First-principles data

Nb<sub>2</sub>S<sub>5</sub> (niobium sulfide) (Cmmm, orthorhombic) was studied in PBE, where its formation energy equals -0.61 eV per atom.

Within HSE06@PBE, CdZnSe<sub>2</sub> (cadmium zinc selenide) (R3m, rhombohedral) ((0001)-plane biaxial strain: +3%) is found to have a calculated band gap of 1.46 eV. Experiment gives unstrained CdZnSe2 (alloy, F-43m) a band gap of 2.1 eV (experimental value quoted from Adachi's 2009 compilation).

KFeHf<sub>2</sub>O<sub>6</sub> (potassium iron hafnium oxide) (Amm2, orthorhombic) was studied in r2SCAN+rVV10 (remark: not the ground state), where its mean electron effective mass equals 5.30 electron masses.

Within PBEsol, a sheet of FeCrO4 (-1.5% uniaxial strain in its plane, at right angles to a shortest lattice vector) is found to have a transverse strain in the plane of 0.855 %.

Within GFN1-xTB (tight binding), InGa<sub>2</sub>N<sub>3</sub> (indium gallium nitride) (R3, rhombohedral) ((0001)-plane biaxial strain: -1.2%) is found to have an energy relative to the unstrained cell of 2.327 meV/atom and a mean in-plane stress, positive in tension of -2.223 GPa.

A two-dimensional crystal of In<sub>3</sub>GaSe<sub>4</sub> (indium gallium selenide) was studied in HSE06@PBE, where its calculated smallest direct gap equals 2.512 eV.

MgCdPb<sub>2</sub>O<sub>6</sub> (magnesium cadmium lead oxide) (R3, rhombohedral) was studied in HSE06, where its calculated band gap equals 1.54 eV.

Within Stillinger-Weber (force field), Cd6S2Se3Te (P31m) (-1.2% uniaxial strain along [0001]) is found to have an energy relative to the unstrained cell of 1.107 meV/atom and a uniaxial stress, positive in tension of -1.068 GPa.

BaMo<sub>2</sub>As<sub>2</sub> (barium molybdenum arsenide) (I4/mmm, tetragonal) (in the BaCr<sub>2</sub>As<sub>2</sub> lattice) was studied in optB88-vdW, where its density of states within about 0.2 eV of the Fermi level equals 0.696 states/eV per atom.

In2PAs (R3m) was studied in GFN1-xTB (tight binding), where its elastic constant C44 equals 15.05 GPa, its Poisson's ratio (Hill average) equals 0.361, its Vickers hardness (empirical estimate) equals 2.759 GPa, its longitudinal speed of sound in a polycrystal equals 4.058 km/s, its transverse speed of sound in a polycrystal equals 1.892 km/s and its elastic Debye temperature equals 210.7 K.

ferroelectric orthorhombic zirconium(IV) oxide (under uniaxial strain of +1.6% in the [001] direction, other dimensions fixed) was studied in PBE, where its static dielectric constant equals 30.8. Experimentally, unstrained ZrO2 (phase not stated) has a static permittivity of 25 (approximate value).

CsLaCl<sub>4</sub> (cesium lanthanum chloride) (R-3m, rhombohedral) was studied in PBEsol, where its lowest optical phonon at the zone centre (negative if imaginary) equals 44.32 cm⁻¹.

W<sub>4</sub>S<sub>3</sub>Se<sub>5</sub> (P3m1, trigonal) (P3m1 ordering, 25% unlike pairs) was studied in GFN1-xTB (tight binding), where its volume equals 18.1 Å³ per atom.

cubic lead(II) titanate was studied in PBE, where its bulk modulus equals 174 GPa. In experiments on PbTiO3 (tetragonal perovskite, P4mm), the bulk modulus is 88 GPa (single crystal, Brillouin light scattering).

Within vdW-DF-C09, cubic cadmium difluoride is found to have a hole mass (harmonic mean over directions) of 2.708 m_e.

Within PBEsol, Cs6ZnSnS6 (Cm) (-2.4% biaxial strain in the (100) plane) is found to have an energy relative to the unstrained cell of 3.756 meV/atom and a mean in-plane stress, positive in tension of -0.691 GPa.

Os (P63/mmc) (-1% uniaxial strain along [11-20]) was studied in PBE, where its density of states within about 0.2 eV of the Fermi level equals 0.574 states/eV per atom and its mean Fermi velocity equals 7.997 10⁵ m/s.

Within PBEsol, ScInN<sub>2</sub> (scandium indium nitride) (P-6m2, hexagonal) (ε_[0001] = +2.4%, uniaxial) (remark: without LO-TO splitting) is found to have a highest zone-center phonon frequency of 552 cm⁻¹.

Ni5In4Sn3 (I4mm) was studied in PBE, where its volume equals 18.3 Å³ per atom.

Within SCAN, InGaAsP (Cm, monoclinic) ((010)-plane biaxial strain: -2%) is found to have a mean electron effective mass of 0.07 electron masses.

Within HSE06@PBE, K2Li3GaO4 (P21/c) (+1.6% biaxial strain in the (001) plane, other dimensions held) is found to have a calculated band gap of 4.92 eV.

6H-SiC (P63mc) (started as P63mc) was studied in MEAM (force field) (remark: doubtful: it includes the strain energy of another functional's geometry), where its energy relative to the R3m structure equals -570.6 meV/atom.

Within optB88-vdW, YZn3 (Fm-3m) (at 3 GPa) is found to have a density of states within about 0.2 eV of the Fermi level of 0.280 states/eV per atom and a mean Fermi velocity of 8.858 10⁵ m/s.

Within LDA, ReW₂TaSe₈ (Pmm2) (+1.6% axial strain in the [001] direction) is found to have a calculated band gap of 0.00 eV.